## orthorhombic divanadium phosphide in Amm2
r²SCAN results
cell volume per atom: 12.6 Å^3/atom

## Mn6GaGe in I-4m2
GGA-PBEsol results
cell volume per atom: 11.9 Å^3/atom

## tetragonal titanium antimonide Ti2Sb in I4/mmm
r²SCAN results
cell volume per atom: 18.9 Å^3/atom

## triclinic radium tin tungsten oxide RaSnWO6 in P-1
r²SCAN results
cell volume per atom: 16.2 Å^3/atom

## rhombohedral cobalt indium gallium oxide CoInGaO4 in R3m
r2SCAN+U results
cell volume per atom: 11.7 Å^3/atom

## Fe5Pd in Cmmm
r²SCAN results
cell volume per atom: 12.5 Å^3/atom

## monoclinic Li3CaTeI3 in Pm
r²SCAN results
cell volume per atom: 33.7 Å^3/atom

## triclinic calcium niobium oxide Ca3NbO5 in P1
r²SCAN results
cell volume per atom: 13.0 Å^3/atom

## monoclinic Zn3Sb2P4 in P21/c, nonmagnetic calculation
r2SCAN+rVV10 results
cell volume per atom: 22.8 Å^3/atom

## NbMn2 Laves phase
r²SCAN results
cell volume per atom: 14.7 Å^3/atom

## cubic Ca4SnBi4 intermetallic in Fd-3m
r²SCAN results
cell volume per atom: 35.2 Å^3/atom

## tetragonal tantalum nitride Ta3N4 in P4/mmm
r²SCAN results
cell volume per atom: 11.6 Å^3/atom

## ZnGaN2 in P3m1
r²SCAN results
cell volume per atom: 12.5 Å^3/atom

## tetragonal CsMn4AsS3 in P42/m
HSE06 results
cell volume per atom: 24.6 Å^3/atom

## orthorhombic zirconium titanium carbide ZrTi2C in Pmmn
r²SCAN results
cell volume per atom: 15.6 Å^3/atom

## Co3AsP in Amm2
r2SCAN+rVV10 results
cell volume per atom: 12.5 Å^3/atom

## spinel manganese chromite
r2SCAN+U results
cell volume per atom: 10.8 Å^3/atom
experiment: volume 10.72 Å³/atom (diffraction)

## orthorhombic Mn2PtAl intermetallic in Pmn21
r²SCAN results
cell volume per atom: 14.3 Å^3/atom

## Fe2SBr2 in Pc
r2SCAN+rVV10 results
cell volume per atom: 22.4 Å^3/atom

## AlHfVO6 in P21/c
r²SCAN results
cell volume per atom: 10.0 Å^3/atom

## rhombohedral Mn2CuBe7Al2 intermetallic in R-3m
r²SCAN results
cell volume per atom: 9.9 Å^3/atom

## Ga2ZrO3 in P21/c
r²SCAN results
cell volume per atom: 14.1 Å^3/atom

## tetragonal Er4Fe2NiCuC4 in P42/mmc
r²SCAN results
cell volume per atom: 15.0 Å^3/atom

## triclinic MnZrGeN3 in P-1
r²SCAN results
cell volume per atom: 11.9 Å^3/atom